According to DFT-PBE, stishovite (silicon dioxide) in P42/mnm (at a pressure of 5 GPa) has a bulk modulus of 295 GPa. When SiO2 (stishovite, P42/mnm) at ambient pressure is measured, the bulk modulus is 305 GPa (adiabatic).
According to DFT-PBE, BiGaO3 in Imma (remark: doubtful: it includes the strain energy of another functional's geometry) has an energy relative to the Pm-3m structure of -125.0 meV/atom.
According to DFT-PBEsol, Zn10SSe8Te in Cm has a mean electron effective mass of 0.10 m_e.
According to DFT-PBE, TaVN2 in Pmm2 (-1% uniaxial strain along [100]) has a lowest optical phonon at the zone centre (negative if imaginary) of 235.9 cm⁻¹.
According to PBEsol+U, CaMnO3 (calcium manganate) in I4/mcm has a net magnetic moment of 0.00 μB/atom.
According to MACE-MPA-0+D3(BJ) (machine-learned potential), ordered In0.75Ga0.25Se0.75S0.25 in P3m1 (under biaxial strain of -1% in the (0001) plane) has a volume of 27.8 Å³/atom.
At the DFT-PBEsol level, KLaInTaO6 in P4mm (remark: doubtful) shows a mean electron effective mass of 0.44 m_e.
At the DFT-r2SCAN level, Cu1 In4 in I4/mmm (under uniaxial strain of +1.5% in the [100] direction) shows a density of states within about 0.2 eV of the Fermi level of 0.373 states/eV per atom.
At the GW (G0W0 from PBE) level, moissanite-6H (carborundum) shows a computed band gap of 2.87 eV. Measurements on it find a band gap of 3.0 eV (6H, 298 K).
At the PET-OMat-S (machine-learned potential) level, Sn6SSe3Te2 in C2/m (+1.2% biaxial strain in the (001) plane) shows an energy relative to the unstrained cell of 1.571 meV/atom and a mean in-plane stress, positive in tension of 0.720 GPa.
At the DFT (LDA) level, Pt3Fe in P4/mmm shows a volume of 14.0 Å³/atom. Experiment gives Pt3Fe (Pm-3m) a volume of 14.42 Å³/atom (diffraction).
According to DFT-PBEsol, B2 ScRu (under biaxial strain of -0.75% in the (001) plane) has a volume of 15.7 Å³/atom. As measured, unstrained ScRu (Pm-3m) has a volume of 16.43 Å³/atom (diffraction).
According to DFT-PBEsol, L12 TiNi3 in Pm-3m has a volume of 11.3 Å³/atom. Experiment gives TiNi3 (P63/mmc) a volume of 11.67 Å³/atom (diffraction).
According to MACE-MPA-0 (machine-learned potential), WC-type ZrS in P-6m2 (remark: without LO-TO splitting) has a highest zone-center phonon frequency of 289 cm-1.
According to revPBE, NiAl (nickel monoaluminide) in R-3m has a volume of 12.8 Å³/atom. As measured, NiAl (Pm-3m) has a volume of 11.96 Å³/atom (diffraction).
At the DFT-PBE level, ordered Fe3Sn0.5Si1.5Pb in P3m1 (in the Fe6SnGe2Si3 lattice) shows a density of states within about 0.4 eV of the Fermi level of 0.890 states/eV per atom, a spin polarisation near the Fermi level of -60.49 % and a largest spin moment on one atom of 1.137 μB.
At the SevenNet-0+D3(BJ) (machine-learned potential) level, SnTi2SiO8 in Cmm2 shows a shear modulus (Hill average) of 105.8 GPa, a Young's modulus (Hill average) of 273.8 GPa, a Poisson's ratio (Hill average) of 0.294, a longitudinal speed of sound in a polycrystal of 8.531 km/s, a transverse speed of sound in a polycrystal of 4.606 km/s and an elastic Debye temperature of 703.8 K.
According to DFT-PBE, ordered ScIn0.5Ga0.5O3 in R3 has a volume of 11.8 Å³/atom.
At the TASK level, Ag2LiScCl6 in Fm-3m shows a hole mass (harmonic mean over directions) of 1.390 m_e.
At the WC level, InGa3O6 in Cm (remark: doubtful: it includes the strain energy of another functional's geometry) shows a formation energy of -1.71 eV/atom.
At the TPSS level, Au (gold) in Fm-3m (at a pressure of 2 GPa) shows a computed band gap of 0.00 eV. Experiment gives Au (Fm-3m) at ambient pressure a band gap of 0 eV (a metal, no gap).
According to rigid-ion Morse (force field), Ca1 O4 Zn3 in C2/m has a shear modulus (Hill average) of 67.38 GPa, a Young's modulus (Hill average) of 171.7 GPa, a Poisson's ratio (Hill average) of 0.274, a longitudinal speed of sound in a polycrystal of 5.994 km/s, a transverse speed of sound in a polycrystal of 3.343 km/s and an elastic Debye temperature of 508.7 K.
According to PET-OMAD-S (machine-learned potential), Ga2PAs in Pmn21 has a formation energy of -0.35 eV/atom.
According to DFT-PBEsol, Li2NbOsO6 in R3 (-1.6% biaxial strain in the (0001) plane) has a density of states within about 0.2 eV of the Fermi level of 0.543 states/eV per atom, a spin polarisation near the Fermi level of 26.49 % and a largest spin moment on one atom of 0.629 μB.